Calculated properties

compound, space group, case, functional, volume [Å³ per atom], experiment
K3Cl2Br, P-3m1, -2% biaxial strain in the (0001) plane, CHGNet 0.3.0 (machine-learned potential), 30.0, -
NaCu7O4, P2/m, -, DFT (PBEsol), 13.3, -
CaBe2As2, P-3m1, +1% uniaxial strain along [0001], DFT (r2SCAN), 17.8, -
elemental antimony, Pm-3m, -, DFT (r2SCAN), 29.4, volume = 31.55 Å³/atom (diffraction)
CdSiAs2, P3m1, -, DFT (LDA), 23.5, -
InGa3Al2P2As4, P1, P1 order with 36% unlike pairs, DFT (PBEsol), 22.7, -
BST 50/50, P4/mmm, -0.75% uniaxial strain along [001], DFT (PBE), 12.6, -
TiPtTe4, P2/m, -, PBE+D3(BJ), 25.5, -
Co3PdSi4, R3, -, GFN1-xTB (tight binding), 12.3, -
YN, P63/mmc, started as NiAs type, DFT (PBE), 15.1, YN (Fm-3m): volume = 14.50 Å³/atom (diffraction)
carborundum, Pmma, -, rev-vdW-DF2, 10.8, SiC (R3m): volume = 10.36 Å³/atom (diffraction)
AlBN2, P-3m1, -, PBE+D3(BJ), 12.2, -